InCrO3 (space group R3c) | PBE | length of lattice vector a 5.307 angstrom | c 13.88 angstrom | mass per unit volume 6.323 g/cc | mean distance to the closest neighbouring atom 2.021 angstrom | minimum first-shell distance around Cr 1.993 angstrom | maximum first-shell Cr–neighbour separation r_max 2.063 angstrom
TiSeS (space group P-3m1), +0.8% uniaxial strain along [11-20] | PBE+D3(BJ) | length of lattice vector a 3.414 angstrom | c 11.38 angstrom | mass per unit volume 4.572 g/cc | mean distance to the closest neighbouring atom 2.474 angstrom | minimum first-shell distance around Se 2.527 angstrom | maximum first-shell Se–neighbour separation r_max 2.533 angstrom
vanadium tungsten oxide (VWO5) (space group I4mm) | PBEsol | length of lattice vector a 5.087 angstrom | c 8.924 angstrom | mass per unit volume 4.526 g/cc | mean distance to the closest neighbouring atom 1.813 angstrom | minimum first-shell distance around V 1.786 angstrom | maximum first-shell V–neighbour separation r_max 1.825 angstrom
Ag3CuIn8 intermetallic (space group C222) | r2SCAN | length of lattice vector a 5.584 angstrom | b 9.530 angstrom | c 9.786 angstrom | mass per unit volume 8.327 g/cc | mean distance to the closest neighbouring atom 2.860 angstrom | minimum first-shell distance around Cu 2.792 angstrom
KAlZr2O6 (space group Amm2) | PBEsol | length of lattice vector a 7.247 angstrom | b 5.680 angstrom | c 8.748 angstrom | mass per unit volume 3.177 g/cc | mean distance to the closest neighbouring atom 1.962 angstrom
AgAlSSe (space group R3m), under biaxial strain of -1.5% in the (0001) plane | PBE | length of lattice vector a 4.025 angstrom | c 20.31 angstrom | mass per unit volume 4.299 g/cc | mean distance to the closest neighbouring atom 2.331 angstrom | minimum first-shell distance around S 2.155 angstrom | maximum first-shell S–neighbour separation r_max 2.155 angstrom
Mg3Sb2 (space group P-3m1), +1% biaxial strain in the (11-20) plane | r2SCAN | length of lattice vector a 4.593 angstrom | c 7.316 angstrom | mass per unit volume 3.965 g/cc | mean distance to the closest neighbouring atom 2.883 angstrom | minimum first-shell distance around Sb 2.826 angstrom | maximum first-shell Sb–neighbour separation r_max 3.156 angstrom [measured: unstrained Mg3Sb2 (D5_2, P-3m1): a = 4.573, c = 7.229 Å; unstrained Mg3Sb2 (P-3m1): density = 3.99 g/cm³]
ordered K0.6Na0.4Cl (space group Immm) | PBEsol | length of lattice vector a 4.166 angstrom | b 6.053 angstrom | c 21.26 angstrom | mass per unit volume 2.109 g/cc | mean distance to the closest neighbouring atom 2.898 angstrom | minimum first-shell distance around Cl 2.780 angstrom
yttrium scandium indium nitride (Y3Sc2InN6) (space group P3m1) | PBEsol | length of lattice vector a 3.335 angstrom | c 16.14 angstrom | mass per unit volume 5.932 g/cc | mean distance to the closest neighbouring atom 2.332 angstrom
MgAlB2C2 (space group Pmm2) | PBEsol | length of lattice vector a 2.587 angstrom | b 4.932 angstrom | c 4.962 angstrom | mass per unit volume 2.542 g/cc | mean distance to the closest neighbouring atom 1.848 angstrom
MnFeCoSn intermetallic (space group F-43m) | PBEsol | length of lattice vector a 5.881 angstrom | mass per unit volume 9.419 g/cc | mean distance to the closest neighbouring atom 2.547 angstrom | minimum first-shell distance around Mn 2.547 angstrom | maximum first-shell Mn–neighbour separation r_max 2.547 angstrom [measured: a = 5.999 Å (powder XRD)]
Pd2CuIn intermetallic (space group P-6m2), under an applied pressure of 4 GPa | r2SCAN | length of lattice vector a 2.916 angstrom | c 16.88 angstrom | mass per unit volume 10.45 g/cc | mean distance to the closest neighbouring atom 2.646 angstrom | mean bond length between the In site and its 12 nearest neighbours 2.818 angstrom
Ag2Al3 (space group P-3m1), -3% uniaxial strain along [0001] | r2SCAN | length of lattice vector a 4.381 angstrom | c 5.211 angstrom | mass per unit volume 5.688 g/cc | mean distance to the closest neighbouring atom 2.542 angstrom | minimum first-shell distance around Al 2.509 angstrom | maximum first-shell Al–neighbour separation r_max 3.121 angstrom
Zr2GeSiO8 (space group I-4) | LDA | length of lattice vector a 4.768 angstrom | c 10.38 angstrom | mass per unit volume 5.786 g/cc | mean distance to the closest neighbouring atom 1.784 angstrom
In6PAs5 (space group Pm) | r2SCAN | length of lattice vector a 7.437 angstrom | b 4.298 angstrom | c 10.52 angstrom | mass per unit volume 5.405 g/cc | mean distance to the closest neighbouring atom 2.616 angstrom | angle between the a and c axes of the conventional cell 90.05 deg
sodium chromium oxide (NaCrO2) (space group C2/m) | PBEsol | length of lattice vector a 5.044 angstrom | b 2.981 angstrom | c 5.603 angstrom | mass per unit volume 4.435 g/cc | mean distance to the closest neighbouring atom 2.085 angstrom | angle between the a and c axes of the conventional cell 108.1 deg